DFT results

RPBE gives La$_2$ScTaO$_7$ (#65) (lattice fixed to that of La$_2$LuTaO$_7$) a computed band gap of 2.71 eV.
PBE0@PBE predicts that Lu2NAs (P3m1) has a computed band gap of 2.25 eV.
AM05 predicts that TlMnLaMoO$_6$ (#216) has a computed band gap of 0.00 eV.
HSE06 predicts that Ga$_3$Al$_3$Sb$_3$Bi$_2$As (#8) (under 6 GPa pressure) has a computed band gap of 1.10 eV.
HSE06 gives Cs$_3$CuO (#194) (+1% axial strain along [1$\bar{1}$00] at fixed cross-section) a computed band gap of 2.43 eV.
HSE06@PBE gives Ga$_2$Te$_5$ (digallium pentatelluride) (#87) a computed band gap of 1.25 eV. As measured, Ga2Te5 (I4/m) has a smallest direct gap of 1.36 eV (film, optical absorption corrected for scattering).
LDA gives CaPbZrNbO$_6$ (#99) (under 5 GPa pressure) a computed band gap of 0.00 eV.
SCAN gives HfGeSiO$_6$ (#3) a computed band gap of 4.96 eV.
PBE predicts that SrPbSn$_2$O$_6$ (#123) has a computed band gap of 1.06 eV.
LDA predicts that Pb$_3$ZrTi$_2$O$_9$ (#99) (under uniaxial strain of +0.8% in the [001] direction) has a computed band gap of 1.77 eV.
PBE gives ZnIn$_2$Se$_4$ (zinc indium selenide) (#82) ((001) biaxial strain, ε = -1%) a computed band gap of 0.96 eV. In experiments on unstrained ZnIn2Se4 (I-4), the band gap is 1.82 eV.
r2SCAN+D3(BJ)-ATM gives TiSnTe$_4$ (#10) (+2% axial strain along [010] at fixed cross-section) a computed band gap of 0.00 eV.
PW91 predicts that Sc$_2$PBr$_2$Cl (#47) has a computed band gap of 0.00 eV.
PBEsol predicts that H2YGaO4 (Pm) (-1% biaxial strain in the (001) plane) has a computed band gap of 3.10 eV.
PBE predicts that Mo$_3$Ru$_3$Al$_5$ (#8) ((001) biaxial strain, ε = -1.2%) has a computed band gap of 0.00 eV.
PBE+D3 gives AlGa$_3$B$_4$N$_4$Sb$_4$ (#187) a computed band gap of 0.00 eV.